Computed values

We ran PBEsol+D3(BJ) on CsRbZnTe (space group F-43m, #216) and found that its static k value is 14.5.
We ran GGA-PBEsol on BeMn3Se4 (space group R3m, #160) (in the unit cell of BeZn3Se4) and found that its theoretical bandgap energy is 0.00 eV.
We ran PBEsol+DMFT on Hf3TiCN2 (space group I4mm, #107) and found that its theoretical bandgap energy is 0.00 eV.
We ran GGA-PBEsol on Ti5NbCN5 (space group P3m1, #156) and found that its K0 is 299 GPa.
We ran GGA-PBEsol on BaS3 (space group Aea2) (+2.4% uniaxial strain along [010]) and found that its volume per atom is 27.1 Å3/atom. Measurements on unstrained BaS3 (P21212) find a volume of 24.16 Å³/atom (diffraction).
When LaYPd2Ga2 (space group P-3m1, #164) is calculated with r2SCAN meta-GGA, the product of resistivity and electron mean free path along the c direction is 12.07 10⁻¹⁶ Ω m².
We ran r2SCAN meta-GGA on CsScSTe (space group R3m) and found that its frequency of the lowest Γ-point optical mode (negative values denote imaginary frequencies) is 57.21 cm⁻¹, its average ε∞ is 6.546 and its directionally averaged long-wavelength refractive index is 2.558.
We ran r2SCAN meta-GGA on Sr2RuCdO6 (space group C2/m) and found that its volume per atom is 13.4 Å3/atom.
We ran r2SCAN meta-GGA on RbSnSb (space group R3m, #160) and found that its reciprocal of the direction-averaged inverse hole effective mass is 0.280 m_e.
We ran evGW0@PBEsol on Li2CaCd2Te4 (space group C2/m) and found that its theoretical direct band gap is 2.415 eV.
We ran rev-vdW-DF2 on PN2Cl5 (space group P1, #1) and found that its frequency of the lowest Γ-point optical mode (negative values denote imaginary frequencies) is -44.22 cm⁻¹.
When Hf2TiCoV4Ge4 (space group Amm2, #38) (pressure: 15 GPa) is calculated with HSE06 hybrid DFT, the density of states within about 0.4 eV of the Fermi energy is 0.449 states/eV per atom.
We ran GGA-PBEsol on CdHg3S4 (space group I-42m, #121) and found that its volume per atom is 25.3 Å3/atom.
We ran r2SCAN meta-GGA on Sr2Al2Si2PN5 (space group P1) and found that its average ε∞ is 5.319 and its directionally averaged long-wavelength refractive index is 2.306.
We ran HSE06 hybrid DFT on TaTi2Al4 (space group I4/mmm, #139) and found that its density of states within about 0.2 eV of the Fermi energy is 0.388 states/eV per atom.
We ran GGA-PBEsol on K3H2F (space group Immm) (at 1.5 GPa) (remark: without LO-TO splitting) and found that its highest Γ-point phonon frequency is 741 cm⁻¹.